Simulation summary

Within PET-OMat-S (machine-learned potential), MgZnPb2As4 in I-4 (+1.2% uniaxial strain along [100]) (remark: without LO-TO splitting) is found to have a top optical phonon of 281 cm-1. Pb<sub>7</sub>Sn<sub>3</sub> in C2/m was studied in r²SCAN (remark: without LO-TO splitting), where its top optical phonon equals 74 cm-1. Within HSE06, MAX-phase Ti<sub>2</sub>GeC (remark: without LO-TO splitting) is found to have a top optical phonon of 653 cm-1. Ag<sub>3</sub>BiS<sub>2</sub>Te<sub>2</sub> in C2 was studied in PET-OMat-S (machine-learned potential) (remark: without LO-TO splitting), where its top optical phonon equals 232 cm-1. Within GGA-PBEsol, BaCa<sub>2</sub>SeO<sub>6</sub> in R-3 ((0001) in-plane biaxial strain of +2%) (remark: without LO-TO splitting) is found to have a top optical phonon of 648 cm-1. Within PET-OMAD-S (machine-learned potential), AuSn<sub>2</sub>Sb in R-3m (remark: without LO-TO splitting) is found to have a top optical phonon of 123 cm-1. TaPd in P4/nmm (-1.6% [100] uniaxial strain) was studied in GGA-PBEsol (remark: without LO-TO splitting), where its top optical phonon equals 197 cm-1. PbBi<sub>2</sub>TiO<sub>6</sub> in R3 (constrained to the PbBi<sub>2</sub>ZrO<sub>6</sub> lattice) was studied in r²SCAN (remark: without LO-TO splitting), where its top optical phonon equals 599 cm-1. When unstrained InSe (gamma (layered), R3m) is measured, the highest zone-centre phonon is 227 cm⁻¹ (Raman). Within HSE06+D3, γ-indium(II) selenide in R3m (-2% [1-100] uniaxial strain) (remark: without LO-TO splitting) is found to have a top optical phonon of 233 cm-1. In the lab, CuAlO2 (rhombohedral delafossite, R-3m) shows a highest zone-centre phonon of 767.2 cm⁻¹ (Raman spectroscopy). Within GGA-PBEsol, 2H-copper aluminum dioxide (remark: without LO-TO splitting) is found to have a top optical phonon of 836 cm-1. RuWO<sub>5</sub> in Amm2 was studied in GGA-PBEsol (remark: without LO-TO splitting), where its top optical phonon equals 902 cm-1. CsRbLi2S2 in P4mm was studied in GGA-PBEsol (remark: without LO-TO splitting), where its top optical phonon equals 390 cm-1. Within r²SCAN+D3(BJ), C<sub>2</sub>BiO<sub>3</sub> in C2/m ((100) in-plane biaxial strain of -1.6%) (remark: without LO-TO splitting) is found to have a top optical phonon of 1825 cm-1. ordered Cs<sub>0.5</sub>Rb<sub>0.5</sub>Cl in P4/mmm was studied in r²SCAN (remark: without LO-TO splitting), where its top optical phonon equals 155 cm-1. Within PET-OMAD-S (machine-learned potential), L12 yttrium trialuminide in Pm-3m (remark: without LO-TO splitting) is found to have a top optical phonon of 288 cm-1. La<sub>2</sub>TiNbGe<sub>2</sub> in P-4m2 (biaxially strained by +2% in the (001) plane, cell otherwise fixed) was studied in r²SCAN (remark: without LO-TO splitting), where its top optical phonon equals 240 cm-1.